formula	symmetry	case	functional	volume [Å³ per atom]	lab value
SnSi2	I4/mmm	-	DFT (PBE)	19.7	-
Ti2IrPdSi4	Pm	-	MACE-MPA-0 (machine-learned potential)	14.2	-
HfSiGe2	P-4m2	-	rVV10	25.8	-
cubic K3Sb	Fm-3m	pressure: 2 GPa	r2SCAN meta-GGA	34.0	K3Sb (Fm-3m) at ambient pressure: volume = 38.29 Å³/atom (diffraction)
MoSiC2	P63mc	(0001) biaxial strain, ε = +1%	MACE-MPA-0 (machine-learned potential)	11.8	-
ZrS2	I41/amd	-	PBE+D3(BJ)	22.8	-
YScAl2N4	R-3m	-	PET-OMAD-S+D3(BJ) (machine-learned potential)	10.2	-
TiWCo6	P4/mmm	(001) biaxial strain, ε = +2.25%	PET-OMat-S (machine-learned potential)	11.7	-
AuGaS2	P-6m2	-	PBE+D3(BJ)	23.1	-
brookite TiO2	-	-	DFT (PBE)	11.0	volume = 10.72 Å³/atom (diffraction)
Ti3CN2	P21/m	(001) biaxial strain, ε = -2%	DFT (PBE)	9.5	-
NiAgCu2	P4/mmm	-	DFT (PBE)	13.1	-
BaNaAgSnSe4	C2	pressure: 2 GPa	r²SCAN+D3(BJ)	27.1	-
NiCdSb3	I4mm	-	rVV10	25.6	-
TaNbSe5	Pmm2	-	r2SCAN meta-GGA	33.5	-
TlBi	Pm-3m	pressure: 1 GPa	r2SCAN meta-GGA	30.2	-